| crystal | symmetry | case | method | remark | result | experimental value |
|---|---|---|---|---|---|---|
| ScTi2N3 | No. 139 | - | DFT-PBEsol | - | 300 K nanowire resistivity for a square cross section 8 nm on a side 29.9 uOhm cm | - |
| CsGaS2-mC16 | No. 15 | - | DFT-r2SCAN | without LO-TO splitting | highest Γ-point phonon frequency 390 cm⁻¹ | - |
| Zn2Si2AsP3 | No. 5 | temperature: 600, bands: hse06, carriers: holes, doping: 19 | strained cells' levels (r2SCAN, without spin-orbit coupling) | - | hole deformation potential 1.3 eV | - |
| powellite (calcium molybdate) | - | - | DFT-HSE06 | without LO-TO splitting | highest Γ-point phonon frequency 927 cm⁻¹ | highest zone-centre phonon 880 cm⁻¹ (scheelite, powder, Raman) |
| Sr2Ta15O32 | No. 148 | - | DFT-r2SCAN | - | volume per atom 12.6 Å^3/atom | - |
| CuSbS3 | No. 148 | - | HSE06+D3 | - | volume per atom 19.5 Å^3/atom | - |
| GaGeO2 | No. 160 | - | DFT-r2SCAN | - | magnetic moment 0.00 μB per atom | - |
| YPt8P2 | No. 12 | - | DFT-PBEsol | - | 300 K nanowire resistivity for a square cross section 8 nm on a side 45.1 uOhm cm | - |
| NaGa4 | I4/mmm | - | DFT-r2SCAN | - | magnetic moment 0.00 μB per atom | - |
| Ag2In2TeS3 | No. 5 | - | HSE06 with spin-orbit coupling where it matters, at 300 K | - | HSE06 density-of-states hole mass mdh 0.68 m_0 | - |
| ZnSbO2Cl | P21/m | - | strained cells' levels (r2SCAN, without spin-orbit coupling) | - | hole deformation potential 1.9 eV | - |
| Ba2CuUO6 | No. 87 | - | r2SCAN+U | - | maximum local magnetic moment 0.69 μB; spontaneous magnetization 0.00 T; E(lowest non-FM order) − E(FM) -1 meV per magnetic atom | - |